DFT results

## Cl6 In1 Tl3 (P-3)
HSEsol results
computed lowest direct bandgap: 4.46 eV
density: 4.39 g/cm^3
formation energy with respect to competing phases: 12 meV per atom

## Ag2 Ba1 Hg2 O4 (P4/nbm)
DFT-PBE results
computed lowest direct bandgap: 1.70 eV

## S2 Se1 Zr1 (P2_1/m)
hybrid DFT (HSE06) results
computed lowest direct bandgap: 1.77 eV

## Mg2 N2 Sr1 (P-3m1)
hybrid DFT (HSE06) results
computed lowest direct bandgap: 2.95 eV
density: 3.83 g/cm^3
formation energy with respect to competing phases: -22 meV per atom

## In1 Sc1 Se2 (R-3m)
hybrid DFT (HSE06) results
computed lowest direct bandgap: 1.52 eV

## Cs2TiS3 (Cmcm)
hybrid DFT (HSE06) results
computed lowest direct bandgap: 2.32 eV

## Ag1 Cl4 Nd1 (I4_1/a)
hybrid DFT (HSE06) results
remark: 4f levels left out
computed lowest direct bandgap: 4.83 eV

## Ga1 In1 S3 (Cmc2_1)
hybrid DFT (HSE06) results
computed lowest direct bandgap: 2.92 eV
measured: Ga1 In1 S3 (P61): band gap 2.73 eV (imaging spectroscopic ellipsometry)

## 3R-MoS2 (R3m)
hybrid DFT (HSE06) results
computed lowest direct bandgap: 2.14 eV

## θ-Al2O3
hybrid DFT (HSE06) results
computed lowest direct bandgap: 6.88 eV
measured: Al2O3 (α (corundum), R-3c): band gap 9.0 eV (approximate value)

## Ag1 Sn2 Te4 Tm1 (Cmmm)
HSEsol results
remark: 4f levels left out
computed lowest direct bandgap: 0.39 eV

## Li2HfO3 (C2/c)
r²SCAN0 results
computed lowest direct bandgap: 7.30 eV
density: 6.78 g/cm^3
formation energy with respect to competing phases: -19 meV per atom
measured: Li2HfO3 (Cc): density 6.54 g/cm³ (directly measured, not X-ray density)

## Cl1 Hg2 (I4/mmm)
r²SCAN+D3 results
computed lowest direct bandgap: 1.16 eV

## As2 Na2 Ni1 (Cmcm)
hybrid DFT (HSE06) results
computed lowest direct bandgap: 0.70 eV

## Cs2SnI6 double perovskite
hybrid DFT (HSE06) results
computed lowest direct bandgap: 0.96 eV

## Cu1 Fe4 Ni1 O8 (C2/m)
r²SCAN+U results
computed lowest direct bandgap: 0.96 eV

## Mn1 Rb2 S2 (Ibam)
DFT (r2SCAN) results
computed lowest direct bandgap: 2.75 eV

## K1 P1 Sr1 (F-43m)
hybrid DFT (HSE06) results
computed lowest direct bandgap: 2.24 eV

## MgSiAs2 (P-42c)
DFT (r2SCAN) results
computed lowest direct bandgap: 0.84 eV
measured: MgSiAs2 (I-42d): band gap 1.83 eV

## LaPI (P21/c)
hybrid DFT (HSE06) results
computed lowest direct bandgap: 1.92 eV

## LaInBr4 (P2/c)
hybrid DFT (HSE06) results
computed lowest direct bandgap: 3.50 eV

## KBBF (KBe2(BO3)F2) (R32)
hybrid DFT (HSE06) results
computed lowest direct bandgap: 7.86 eV
density: 2.35 g/cm^3
formation energy with respect to competing phases: -35 meV per atom
measured: optical gap 8.43 eV (UV absorption edge), density 2.41 g/cm³ (single crystal)

## Li3 O5 V2 (P-1)
r²SCAN+U results
computed lowest direct bandgap: 0.60 eV

## Ga1 O4 Ta1 (Pnc2)
hybrid DFT (HSE06) results
computed lowest direct bandgap: 5.27 eV

## Cl1 Ho1 O1 (R-3m)
hybrid DFT (HSE06) results
remark: 4f levels left out
computed lowest direct bandgap: 6.39 eV

## Ge1 H2 P1 (C2)
hybrid DFT (HSE06) results
computed lowest direct bandgap: 3.70 eV

## Bi2 F6 I1 Rb1 (C2)
hybrid DFT (HSE06) results
computed lowest direct bandgap: 4.23 eV

## Ag1 F4 Lu1 (P-1)
hybrid DFT (HSE06) results
computed lowest direct bandgap: 4.43 eV
density: 7.75 g/cm^3
formation energy with respect to competing phases: 17 meV per atom

## Bi1 Li1 O3 (Pccn)
r²SCANh results
computed lowest direct bandgap: 1.54 eV
density: 7.58 g/cm^3
formation energy with respect to competing phases: 2 meV per atom
measured: optical gap 1.7 eV (diffuse reflectance)

## Cr3 Fe2 O8 (C2/m)
r²SCAN+U results
computed lowest direct bandgap: 0.74 eV

## Bi3 Lu1 O4 Se2 (Amm2)
HSE06+D3 results
computed lowest direct bandgap: 2.63 eV
density: 9.90 g/cm^3
formation energy with respect to competing phases: 53 meV per atom

## Li4RuO4 (C2/m)
DFT (r2SCAN) results
computed lowest direct bandgap: 0.75 eV